DFT results

DFT-r2SCAN gives MoRu (R-3m) (on the lattice of MoAg) an average nearest-neighbor distance ⟨d$_{NN}$⟩ of 2.754 angstrom and a ⟨d⟩ from the Ru site to its 12 NNs of 2.849 angstrom.
DFT-PBEsol predicts that 2H-CsNiF$_3$ (ferromagnetic configuration) has a highest spin magnetic moment among all atomic sites of 1.642 μB. As measured, CsNiF3 (P63/mmc) has an ordered moment of 2.26 μB (for Ni, neutron diffraction).
HSE06+D3 predicts that CSe$_2$ (P4$_2$/mnm, no. 136) has a computed VBM–CBM gap of 3.25 eV.
DFT-PBEsol gives SrO (P6$_3$/mmc, no. 194) a volume of 16.6 Å3/atom. When SrO (Fm-3m) is measured, the volume is 17.01 Å³/atom (diffraction).
MACE-MPA-0 (machine-learned potential) predicts that Mn6Zn7 (R-3m) (remark: not the ground state) has a volume of 14.0 Å3/atom.
DFT-r2SCAN predicts that Ga$_5$Al$_3$Se$_7$S (P3m1, no. 156) has a directional harmonic mean hole mass ⟨1/m$_h$*⟩⁻¹ of 0.809 m_0.
DFT-r2SCAN predicts that YSc$_3$In$_2$N$_6$ (Amm2, no. 38) has an electron effective mass m* of 0.42 m_0.
PET-OMat-S (machine-learned potential) predicts that GeSi$_4$C (Imm2, no. 44) (uniaxial strain ε = +2.4% along [010]) has an energy relative to the unstrained structure of 5.611 meV atom⁻¹ and a uniaxial stress (+ tensile, − compressive) of 4.363 GPa.
PET-OMAD-S+D3(BJ) (machine-learned potential) predicts that AsCl$_5$ (C2/m, no. 12) (at 2 GPa) has a volume of 22.4 Å3/atom.
GFN1-xTB (tight binding) gives Cu5FCl4 (I4/mmm) an electron effective mass m* of 0.41 m_0.
DFT-r2SCAN predicts that RhSn$_2$ (I4/mcm, no. 140) ((110) in-plane biaxial strain of -2%) has a volume of 19.3 Å3/atom. Measurements on unstrained RhSn2 (I4/mcm) find a volume of 19.25 Å³/atom (diffraction).
optB88-vdW gives NaSeO$_4$ (P$\bar{1}$, no. 2) (remark: doubtful: it relaxed to a cell whose proportions differ from the given one's by over 8%) a computed smallest direct gap of 2.056 eV.
PBEsol+D3(BJ) predicts that TlInCl$_6$ (C2, no. 5) ((001) in-plane biaxial strain of -3.6%) has an electron effective mass m* of 0.90 m_0.
PBEsol+DMFT gives Ni$_5$Au$_2$Sb (I4/mmm, no. 139) a computed VBM–CBM gap of 0.00 eV.
DFT-r2SCAN gives Yb2Eu2Bi2O (I4/mmm) (+1.5% biaxial strain in the (001) plane) (remark: 4f levels left out) a computed VBM–CBM gap of 0.00 eV.
DFT-PBEsol gives Ti2CrAg (P4/mmm) (on the lattice of Zr2CrAg) a bulk modulus B$_0$ of 44 GPa.
GW (G0W0@r²SCAN) predicts that C$_4$H$_5$NO$_3$ (P2$_1$2$_1$2$_1$, no. 19) (at 2 GPa) has a computed VBM–CBM gap of 7.24 eV.
SevenNet-l3i5 (machine-learned potential) gives BaCa$_2$Hg$_4$ (Immm, no. 71) a bulk modulus B$_0$ of 29 GPa.
MACE-MPA-0 (machine-learned potential) predicts that CdZnTiSe$_4$ (I$\bar{4}$, no. 82) has a volume of 28.1 Å3/atom.
r²SCAN+D3(BJ) predicts that C$_2$CdN$_2$Se$_2$ (P2$_1$/c, no. 14) has a crystallographic density D$_x$ of 3.810 g/cm^3, an average nearest-neighbor distance ⟨d$_{NN}$⟩ of 1.516 angstrom, a length of lattice vector a of 5.751 angstrom, a lattice parameter b of 3.920 angstrom, a lattice parameter c of 12.47 angstrom and a lattice angle β of the conventional cell of 91.32 °.
SevenNet-l3i5 (machine-learned potential) gives Mg4SSeTe2 (P-4m2, no. 115) (remark: without LO-TO splitting) an ω$_{max}$(Γ) of 300 cm^-1.
SOGGA predicts that MnFe$_5$Ni$_2$ (P4/mmm, no. 123) has an electronic density of states near the Fermi level (within about 0.4 eV) of 1.301 states/eV per atom, a spin polarisation in the vicinity of the Fermi level of -30.11 % and a highest spin magnetic moment among all atomic sites of 2.647 μB.
SCAN predicts that HfTa$_2$VO$_8$ (C222, no. 21) (remark: doubtful: it includes the strain energy of another functional's geometry) has a formation enthalpy of -3.16 eV per atom.
DFT-r2SCAN predicts that HfSe$_3$ (P2$_1$/m, no. 11) (uniaxial strain ε = +2% along [100]) has a computed VBM–CBM gap of 0.68 eV. In experiments on unstrained HfSe3 (ZrSe3 type, P21/m), the optical gap is 1.02 eV (diffuse reflectance spectroscopy).
DFT-HSE06 gives Li10Zn4O9 (P42/nmc) (+1.5% biaxial strain in the (001) plane, other dimensions held) a computed VBM–CBM gap of 4.04 eV.
DFT (LDA) predicts that FeIrPt6 (I4/mmm) has an electronic density of states near the Fermi level (within about 0.2 eV) of 0.940 states/eV per atom, a spin polarisation in the vicinity of the Fermi level of 8.28 % and a highest spin magnetic moment among all atomic sites of 2.924 μB.
DFT-r2SCAN gives Co2Ni3PtSn6 (Pm) a volume of 16.9 Å3/atom.
SG4 predicts that Pd$_2$Ge (P4/nmm, no. 129) has a computed VBM–CBM gap of 0.00 eV.
DFT-PBEsol predicts that chalcopyrite CuGaS$_2$ has a volume of 18.6 Å3/atom. When it is measured, the volume is 18.72 Å³/atom (diffraction).
DFT-HSE06 gives NbP$_2$ (P6/mmm, no. 191) a computed VBM–CBM gap of 0.00 eV.
HISS gives Sc$_8$Pt$_4$Cu$_2$ZnCd (P2/m, no. 10) (ε$_{biax}$ = -2.4% in the (001) plane, all other strains zero) a computed VBM–CBM gap of 0.00 eV.
DFT-PBEsol gives CrAu$_2$Ni (I$\bar{4}$m2, no. 119) (lattice parameters set to CrPt$_2$Ni values) an average nearest-neighbor distance ⟨d$_{NN}$⟩ of 2.625 angstrom and a ⟨d⟩ from the Au site to its 12 NNs of 2.653 angstrom.